Simulation summary

| formula | symmetry | case | observed | theory | volume per atom [Å³ per atom] |
|---|---|---|---|---|---|
| rock-salt ZrC | - | under 12 GPa pressure | ZrC (Fm-3m) at ambient pressure: volume 12.98 Å³/atom (298 K, diffraction) | PET-OMAD-S (machine-learned potential) | 12.1 |
| B2 ScRu | - | - | volume 16.43 Å³/atom (diffraction) | PBEsol | 15.9 |
| Sc2TiB6 | R-3m | - | - | PBEsol | 9.3 |
| CsCl-type ScAg | - | - | volume 19.86 Å³/atom (diffraction) | optB86b-vdW | 19.6 |
| Li | Fm-3m, no. 225 | ε_biax = +1.2% in the (110) plane | unstrained Li (Fm-3m): volume 21.35 Å³/atom (diffraction) | r2SCAN | 21.2 |
| NaCl-type BaS | - | ε_biax = +1% in the (001) plane | unstrained BaS (Fm-3m): volume 32.58 Å³/atom (diffraction) | PBEsol | 32.4 |
| L10 AuCu | - | under 9 GPa pressure | AuCu (P4/mmm) at ambient pressure: volume 14.39 Å³/atom (diffraction) | r2SCAN | 13.9 |
| TiTaZrAl₅ | P4/mmm, no. 123 | - | - | PET-OMAD-S (machine-learned potential) | 16.6 |
| Ag₃Ir | P-6m2, no. 187 | - | - | r2SCAN | 16.2 |
| rock-salt NbC | - | -0.75% [001] uniaxial strain | unstrained NbC (Fm-3m): volume 11.16 Å³/atom (diffraction) | MEAM (force field) | 11.8 |
| fluorite-type PtGa2 | Fm-3m | -2% biaxial strain in the (110) plane | unstrained PtGa2 (Fm-3m): volume 17.21 Å³/atom (diffraction) | PBE | 17.9 |
| Si₂GeSn | P-4m2, no. 115 | ε_biax = -0.5% in the (001) plane | - | PET-OMat-S (machine-learned potential) | 24.7 |